DFT results

GaAsO4 (gallium arsenate) (space group C222_1, orthorhombic) by DFT-HSE06 → calculated minimum direct band gap 5.323 eV
LiCuInAlSe4 (space group I-4, tetragonal) by PET-OMat-S (machine-learned potential) → average volume per atom 24.3 Å3/atom
Ca6ZrSe2S6 (space group Fm-3m, cubic) by DFT-PBEsol → lowest Γ-point phonon frequency excluding acoustic modes (imaginary reported as negative) 94.26 1/cm, one-third of the trace of the high-frequency dielectric tensor 5.505, polarization-averaged long-wavelength refractive index 2.346, linear birefringence (e-ray index minus o-ray index) 0.000
Cs2RbNi3H9 (space group R-3m, rhombohedral) by DFT-r2SCAN → calculated electronic band gap 0.00 eV
HfZrPtS6 (space group P3m1, trigonal), +2.25% biaxial strain in the (0001) plane, other dimensions held by r²SCAN+D3(BJ) → lowest Γ-point phonon frequency excluding acoustic modes (imaginary reported as negative) 20.53 1/cm
MoAs2 (space group C2/m), started as C2 by DFT-PBEsol → polycrystalline transverse sound velocity 3.414 km s⁻¹, elastic Debye temperature θD 442.1 K
LaCoCd5 (space group P4/mmm, tetragonal) by DFT-HSE06 (remark: doubtful: the cells may be in different spin or electronic states, so their differences needn't come from the stated change) → net magnetic moment μ 0.27 μB/atom
BiInS3 (space group P2_1/m, monoclinic) by DFT-r2SCAN → E_form -0.60 eV/atom
Ca3S2Se (space group P-3m1, trigonal) by DFT-PBEsol → static dielectric constant κ 11.8
CaZn4O5 (space group I4/mmm) by rigid-ion Morse (force field) → B0 152 GPa
NaLiSrBr4 (space group Cm, monoclinic), at 1 GPa by WC → average volume per atom 28.5 Å3/atom
CdMgTe2 (space group P4/mmm, tetragonal) by TM → average volume per atom 26.5 Å3/atom
Ca2Zn4B4ON (space group Cmmm, orthorhombic) by DFT-HSE06 → calculated electronic band gap 0.00 eV
WC-type ruthenium monoboride, -2% biaxial strain in the (10-10) plane by DFT-r2SCAN (remark: without LO-TO splitting) → top zone-centre optical mode 579 1/cm
Sn3SeS5 (space group R3), -2.25% uniaxial strain along [11-20], other dimensions held by r²SCAN-L → calculated minimum direct band gap 1.523 eV
NaLiCd3O4 (space group Cm) by DFT-r2SCAN (remark: doubtful) → direction-averaged hole mass mh (harmonic mean) 0.844 m0
MnCo3Ga4 (space group P4/mmm, tetragonal), +2% uniaxial strain along [001] by DFT-r2SCAN → net magnetic moment μ 0.57 μB/atom
Ta2Nb2GeSi (space group P4mm) by AM05 → E_form -0.41 eV/atom
InGa6P7 (space group R3m, rhombohedral), -1% biaxial strain in the (0001) plane by DFT-r2SCAN → calculated minimum direct band gap 1.653 eV
AgHgPS4 (space group Pc, monoclinic) by PET-OMAD-S+D3(BJ) (machine-learned potential) → E_form -0.31 eV/atom
NiSi2 (space group I4/mcm) by DFT-PBEsol → ab-plane electron-phonon resistivity at 300 K 12.28 μΩ cm, phonon-limited electrical resistivity ρc at 300 K 18.19 μΩ cm, EPC constant λ 0.315, electron MFP at 300 K 10.32 nm; vs measured: NiSi2 (Fm-3m): resistivity 50 μΩ cm (295 K); NiSi2 (phase not stated): resistivity 50 μΩ cm (approximate value)
Mg3Pb3Se5Te (space group P3m1, trigonal), on the lattice of Mg3Cd3Se5Te by PBEsol0+SOC → calculated electronic band gap 1.51 eV
CdSc2SeTe3 (space group P1, triclinic) by DFT-HSE06 → E_form -1.08 eV/atom
inverse perovskite Sc3InN, -2.4% uniaxial strain along [110] by HISS → average volume per atom 17.3 Å3/atom; vs measured: unstrained Sc3InN (Pm-3m): volume 17.60 Å³/atom (diffraction)